LDA predicts that AsFGe2 (Pmn2_1) has an atomic volume of 19.4 Å^3/atom. r²SCAN+rVV10 predicts that 1T-Se2Ti has an atomic volume of 22.1 Å^3/atom. When it is measured, the volume is 21.60 Å³/atom (diffraction). PBE+D3(BJ) gives W2S3Te (P3m1) an atomic volume of 18.8 Å^3/atom. rev-vdW-DF2 predicts that MoSe3TeZr (P3m1) has an atomic volume of 23.5 Å^3/atom. PET-OMat-S (machine-learned potential) predicts that PbSeTeZn (P3m1) has an atomic volume of 33.8 Å^3/atom. PBE predicts that IrRu (Pm-3m) has an atomic volume of 14.7 Å^3/atom. PBEsol predicts that Ge2NiPt (Pmn2_1) has an atomic volume of 14.8 Å^3/atom. PBE predicts that CoGeNiSi (Pmn2_1) (+2.4% uniaxial strain parallel to [010]) has an atomic volume of 12.8 Å^3/atom. PBE+D3(BJ) gives WMo2ReS8 (Pmm2) an atomic volume of 17.2 Å^3/atom. rev-vdW-DF2 gives AlBN2 (P-6m2) an atomic volume of 12.4 Å^3/atom. PBEsol gives alpha-PbO2-type GeO2 (Pbcn) an atomic volume of 9.2 Å^3/atom. In the lab, GeO2 (P42/mnm) shows a volume of 9.20 Å³/atom (diffraction). r2SCAN predicts that Au4Cu3PdSn4 (C2/m) has an atomic volume of 18.3 Å^3/atom. PBE gives beta-Sn (I4_1/amd) an atomic volume of 28.4 Å^3/atom. Experimentally, it has a volume of 27.05 Å³/atom (diffraction). PET-OMAD-S (machine-learned potential) predicts that ordered Cs0.25Rb0.75Au (P4/mmm) (P4/mmm ordering, 33% unlike pairs) has an atomic volume of 33.6 Å^3/atom. rev-vdW-DF2 gives SSeTe2W2 (P3m1) (at 0.5 gigapascals) an atomic volume of 21.8 Å^3/atom. MACE-MPA-0 (machine-learned potential) predicts that Co3CrCu3Fe (P-4m2) has an atomic volume of 11.6 Å^3/atom. MACE-MPA-0+D3(BJ) (machine-learned potential) predicts that HfSeTe (P2/m) (+1.2% uniaxial strain parallel to [100]) has an atomic volume of 27.2 Å^3/atom. PBE predicts that layered hexagonal AlN (P6_3/mmc) has an atomic volume of 10.0 Å^3/atom. Measurements on AlN (P63mc) find a volume of 10.43 Å³/atom (diffraction). PET-MAD-S 1.6 (machine-learned potential) gives ordered Ge0.5Si2.5N4 (Pm) (-1.5% uniaxial strain parallel to [010]) an atomic volume of 10.6 Å^3/atom. GFN1-xTB (tight binding) gives W2S3Se (P-3m1) an atomic volume of 17.4 Å^3/atom. SevenNet-0 (machine-learned potential) predicts that Ag2GaTe4V (I-4) (+1% uniaxial strain parallel to [001]) has an atomic volume of 31.4 Å^3/atom. PBEsol+D3 gives ordered MgSe0.5Te0.5 (Pmn2_1) an atomic volume of 29.2 Å^3/atom. PET-OMat-S (machine-learned potential) gives Co3Cu3V2 (C2/m) (-1.5% uniaxial strain parallel to [001]) an atomic volume of 11.5 Å^3/atom. PET-MAD-S 1.6 (machine-learned potential) predicts that ordered Si0.125Ge0.875 (Amm2) (+1% uniaxial strain parallel to [010]) has an atomic volume of 22.6 Å^3/atom. SevenNet-l3i5 (machine-learned potential) gives MoFeB2 (Pmc21) (-2% biaxial strain in the (100) plane) an atomic volume of 9.2 Å^3/atom. Stillinger-Weber (force field) predicts that Cd4SSeTe2 (Pm) (biaxial ε∥ = +3%, (001) plane) has an atomic volume of 31.0 Å^3/atom. CHGNet 0.3.0 (machine-learned potential) predicts that O6Ru3V (R3) has an atomic volume of 10.6 Å^3/atom. r2SCAN predicts that CsH6KO6Sn (R3) (biaxial ε∥ = +2%, (0001) plane) has an atomic volume of 11.7 Å^3/atom. PBEsol gives ordered Sn0.125Si0.375Ge0.5 (P-4m2) an atomic volume of 22.9 Å^3/atom. PET-OMAD-S (machine-learned potential) predicts that BaO6SrTi2 (P4/mmm) (-2.4% uniaxial strain parallel to [100]) has an atomic volume of 12.0 Å^3/atom. rigid-ion Morse (force field) gives O4SiTi (Cmmm) an atomic volume of 9.4 Å^3/atom. PBEsol gives Ge2La2PtZn (P-6m2) an atomic volume of 22.6 Å^3/atom.